PBE+D3 run on ordered AlTe₀.₅Se₀.₅ (space group R3m) finished: theoretical width of the largest electronic gap close to EF = 0.972 eV, theoretical energy gap between occupied and unoccupied states = 0.972 eV
DFT-PBEsol run on Cs₂PbSnI₄Br₂ (space group Pmmm) finished: ρ_calc = 4.666 g/cm^3, mean nearest-neighbor separation = 3.265 Å, unit-cell parameter a = 5.992 Å, cell parameter along the b axis = 6.029 Å, c lattice constant = 12.40 Å, average distance from Br to its 2 nearest neighbors = 3.005 Å
DFT-PBEsol run on GaAlO₃ (space group R32), substitutional Zr impurity at the Al site, 1 in 8 finished: theoretical width of the largest electronic gap close to EF = 3.697 eV, theoretical energy gap between occupied and unoccupied states = 0.000 eV; vs measured: GaAlO3 (alloy, R-3c): band gap = 6.45 eV (film, XPS energy-loss onset)
optB86b-vdW run on moly disulfide (MoS₂), 2D slab finished: CBM depth below vacuum = 4.4 eV